{"compound": "GeS", "system": "sheet", "method": "DFT-PBE", "electron affinity (EA) [eV]": 3.36}
{"compound": "KSnAs", "space_group": "#186", "method": "DFT (r2SCAN)", "a [angstrom]": 4.138, "cell parameter along the c axis [angstrom]": 12.81, "observed": "a = 4.103, c = 12.845 Å (diffraction)"}
{"compound": "bcc molybdenum", "system": "Re_Mo center, substitution level 1/32", "method": "DFT-PBE", "energy of substitution [eV]": 0.10}
{"compound": "β-Sn3N4", "space_group": "P63/m", "system": "(0001) surface, 6.9 Å film", "method": "DFT-PBE", "electron affinity (EA) [eV]": 4.97}
{"compound": "GeSSe", "space_group": "#156", "system": "isolated sheet, number of layers: 3", "method": "HSE06+D3(BJ)", "remark": "doubtful: the step to a band edge, which was taken from another method's bands, may not hold here", "valence band maximum below the vacuum level [eV]": 5.78}
{"compound": "tetragonal WSi2", "space_group": "I4/mmm", "system": "V substituting for W, under +2% of biaxial strain in the (001) plane, 1 in 9", "method": "DFT-PBEsol", "energy of substitution [eV]": -0.23}
{"compound": "beta-Ga2O3", "space_group": "C2/m", "system": "(100) surface, 12.1 Å film", "method": "DFT-PBE", "theoretical minimum direct energy gap [eV]": 1.988, "observed": "bulk Ga2O3 (β, C2/m): smallest direct gap = 4.9 eV (ARPES)"}
{"compound": "ordered Si₀.₅Ge₀.₁₂₅Sn₀.₃₇₅", "space_group": "#8", "system": "Bi_Ge center, substitution level 1/4", "method": "rVV10", "N(E) within ~0.4 eV of EF [states/eV per atom]": 0.142}
{"compound": "Zr2GeSiO8", "space_group": "P-4m2", "system": "Sb substituting for Zr, 1 in 4", "method": "DFT-PBE", "total spin moment ms of the cell [μ_B]": 1, "largest local spin magnetic moment μ_spin [μ_B]": 0.181}
{"compound": "ordered Hf₀.₇₅Zr₀.₂₅O₂", "space_group": "#111", "system": "V_Zr× center, vs. pure elements, 48 atoms/cell", "method": "MACE-MPA-0 (machine-learned potential)", "defect formation enthalpy ΔHf [eV]": 13.40}
{"compound": "Sc₂GaN₃(10-10) surface", "space_group": "#164", "system": "t_film = 5.5 Å", "method": "DFT-PBEsol", "electron affinity (EA) [eV]": 3.41}
{"compound": "ordered Hf₀.₂₅Zr₀.₅Ti₀.₂₅Si", "space_group": "#6", "method": "DFT (r2SCAN)", "E_f [eV/atom]": -0.89}
{"compound": "TaSi3C2Ge2", "space_group": "P3m1", "method": "MACE-MPA-0 (machine-learned potential)", "atomic volume [Å³/atom]": 16.0}
{"compound": "NiFe(10-10) surface", "space_group": "#166", "system": "t_film = 4.3 Å", "method": "DFT-PBEsol", "mean nearest-neighbor separation [angstrom]": 2.374, "film thickness (nucleus to nucleus) [angstrom]": 3.301, "shortest interatomic distance [angstrom]": 2.329}
{"compound": "MgZnTe2", "space_group": "P-4m2", "system": "Cd substituting for Zn, 1 in 8", "method": "MACE-MPA-0 (machine-learned potential)", "energy of substitution [eV]": -0.01}
{"compound": "Si₅C", "space_group": "#44", "system": "Fᵢ× center, 30-atom supercell", "method": "DFT-PBEsol", "maximum host-atom displacement [angstrom]": 1.011}